r2SCAN run on Ag3Li [#139] finished: cell volume per atom = 16.6 Å³/atom
r2SCAN run on Ca3Rh2Sb3 [Cmcm] finished: cell volume per atom = 23.8 Å³/atom
r2SCAN run on BaNb5O8 [P4/m] finished: cell volume per atom = 12.9 Å³/atom
r2SCAN run on Ca2PN3 [#64] finished: cell volume per atom = 12.5 Å³/atom
HSE06 run on tetragonal double perovskite WCdSr2O6 finished: cell volume per atom = 13.6 Å³/atom
LDA run on Al7Ca2 [#166] finished: cell volume per atom = 19.4 Å³/atom
r2SCAN+U run on TiScO3 [#148] finished: cell volume per atom = 11.2 Å³/atom
r2SCAN+rVV10 run on Sn2BeMgP4 [#82] finished: cell volume per atom = 22.1 Å³/atom
HSE06 run on MgV2O6 [C2/m] finished: cell volume per atom = 13.2 Å³/atom [experiment: volume 11.28 Å³/atom (diffraction)]
r2SCAN run on Ni4Hf3As4 [#6] finished: cell volume per atom = 15.8 Å³/atom
r2SCAN run on Pd3Mg2Sc3 [#193] finished: cell volume per atom = 18.7 Å³/atom
r2SCAN run on BaBS3 [#1] finished: cell volume per atom = 25.8 Å³/atom
r2SCAN run on Al2GaAg8 [#11] finished: cell volume per atom = 16.7 Å³/atom
r2SCAN+U+rVV10 run on W3O8 [#55] finished: cell volume per atom = 12.6 Å³/atom
r2SCAN run on Zn3Zr3N [#227] finished: cell volume per atom = 15.8 Å³/atom
r2SCAN run on MnCd16Hg15O16Se16 [#1] finished: cell volume per atom = 21.4 Å³/atom